First-principles data

SnPbGe2Si8 (P1, triclinic) / LDA (remark: doubtful: the gap is so narrow that the bands may be inverted) / harmonic mean of the directional hole effective masses: 0.157 m0
SbNS (P21/c, monoclinic) / optB88-vdW / me*: 0.69 m0
TiSn2Se6 (C2/m, monoclinic) / LDA / density of states within about 0.2 eV of the Fermi energy: 0.296 states/eV per atom
In2AlAs2Sb (P3m1, trigonal) / SCAN+rVV10 / volume: 28.2 A^3/atom
RaMgBiH (P3m1, trigonal) / HSE06 / theoretical band gap: 1.97 eV
Cd3HgSn4S4 (Cm) / PBEsol (remark: doubtful: the cell and its end members may not have kept one structure) / energy of mixing ΔE_mix (reference states: HgSnS and CdSnS, both in space group P21/m): -7.212 meV atom⁻¹
shcherbinaite (V2O5) / r²SCAN+D3(BJ) (remark: doubtful) / unit cell dimension c: 4.272 Å [measured: a = 11.51, c = 4.37 Å (single crystal, on the paper's own axes)]
Fr3CsBr4F4 (Amm2) / PBEsol (remark: without LO-TO splitting) / highest-frequency Γ mode without LO–TO splitting: 278 cm⁻¹
LaCuSi (P-6m2, hexagonal) / PBEsol / room-temperature resistivity: 50.9 uOhm cm
ScCo3Al2 (P4/mmm) / r²SCAN+rVV10 / theoretical band gap: 0.00 eV
CsRbCa2Sb2 (P4mm, tetragonal) / PET-MAD-S 1.6 (machine-learned potential) / Hill shear modulus: 10.66 GPa / Hill-averaged Young's modulus: 26.74 GPa / elastic stiffness c11: 40.26 GPa / elastic stiffness c12: 3.46 GPa / elastic stiffness c13: 12.44 GPa / elastic stiffness c33: 26.71 GPa
ZrTa5Al3C3 (Cm, monoclinic) / HSE03 / theoretical band gap: 0.00 eV
CoO2 (R-3m, rhombohedral) / HSE06+D3(BJ) / magnetic moment: 0.33 μB/atom
CaAgGa2Si (Imm2, orthorhombic), on the lattice of CaCuGa2Si / HSE06 / theoretical band gap: 0.00 eV
LuCuAl (P63/mmc, hexagonal) / r2SCAN / volume: 18.3 A^3/atom
Fr2AgGaF6 (Fm-3m, cubic), +1.5% biaxial strain in the (111) plane, other dimensions held / HSE03 / theoretical band gap: 4.58 eV
Rb2LiRhBr6 (P-3m1, trigonal), +3% uniaxial strain along [11-20] / PBEsol / lowest optical-branch frequency at the BZ center (negative for an imaginary mode): 18.45 cm⁻¹ / average ε∞: 3.713 / static refractive index n(0) averaged over directions: 1.927
ScHfAu2 (I4/mmm, tetragonal), on the lattice of ScHfIr2 / PBEsol / resistivity–mean free path product in the basal plane: 6.800 10⁻¹⁶ Ω m² / ρλ figure of merit for c-axis transport: 8.746 10⁻¹⁶ Ω m²
VSi (P213, cubic) / HSE06 / density of states within about 0.2 eV of the Fermi energy: 0.303 states/eV per atom
KTlS (P3m1, trigonal) / AFQMC / cohesive energy (E_coh): 2.896 eV per atom
HfSnS4 (P2/m, monoclinic) / r²SCAN+D3(BJ) / volumetric mass density: 5.146 g/cm^3 / average nearest-neighbor distance: 2.544 Å / average distance d_avg from Hf to the 6 nearest atoms: 2.555 Å / average distance d_avg from Sn to the 6 nearest atoms: 2.569 Å
ordered Na2Se0.75S0.25 (Pm-3m, cubic) / r2SCAN / volumetric mass density: 2.502 g/cm^3 / average nearest-neighbor distance: 2.871 Å / lattice parameter a: 6.699 Å / average distance d_avg from Se to the 8 nearest atoms: 2.916 Å / average distance d_avg from S to the 8 nearest atoms: 2.856 Å
CsHS (P21/m) / HSE12 / lowest optical-branch frequency at the BZ center (negative for an imaginary mode): 26.34 cm⁻¹
Au4Ga3 (I4/mmm), on the lattice of Au4Al3 / PET-OMat-S (machine-learned potential) / lowest optical-branch frequency at the BZ center (negative for an imaginary mode): 27.85 cm⁻¹
Cd2Hg2ZnS5 (I-4m2, tetragonal) / Stillinger-Weber (force field) / Hill shear modulus: 27.07 GPa / Hill-averaged Young's modulus: 71.78 GPa / elastic stiffness c11: 118.7 GPa / elastic stiffness c12: 38.95 GPa / elastic stiffness c13: 50.87 GPa / elastic stiffness c33: 99.73 GPa
Rb2KAu3Bi2 (R-3m, rhombohedral), at 1 GPa / r2SCAN / lowest optical-branch frequency at the BZ center (negative for an imaginary mode): 23.28 cm⁻¹ / average ε∞: 9.879 / static refractive index n(0) averaged over directions: 3.143
PdAuIn2 (P-3m1), +3% biaxial strain in the (0001) plane, other dimensions held / r2SCAN / lowest optical-branch frequency at the BZ center (negative for an imaginary mode): 71.56 cm⁻¹
Ti6Nb2Pd3Pt (I4mm, tetragonal) / GAM / volume: 16.6 A^3/atom
KLuSe2 (P-3m1, trigonal) / r2SCAN (remark: without LO-TO splitting) / highest-frequency Γ mode without LO–TO splitting: 184 cm⁻¹
W3Hg (Pm-3n), on the lattice of Ta3Hg / HSE06 (remark: without LO-TO splitting) / highest-frequency Γ mode without LO–TO splitting: 146 cm⁻¹
InGaZnO4 (R3m), at 2.5 GPa / GW (G0W0@r²SCAN) / theoretical band gap: 3.25 eV [measured: InGaZnO4 (R-3m) at ambient pressure: band gap 3.27 eV (powder, optical gap)]
SiH (P-3m1) / r²SCAN+rVV10 / lattice parameter a: 3.865 Å / unit cell dimension c: 4.961 Å / volumetric mass density: 1.506 g/cm^3 / average nearest-neighbor distance: 1.490 Å [measured: a = 3.83, c = 5.4 Å (diffraction)]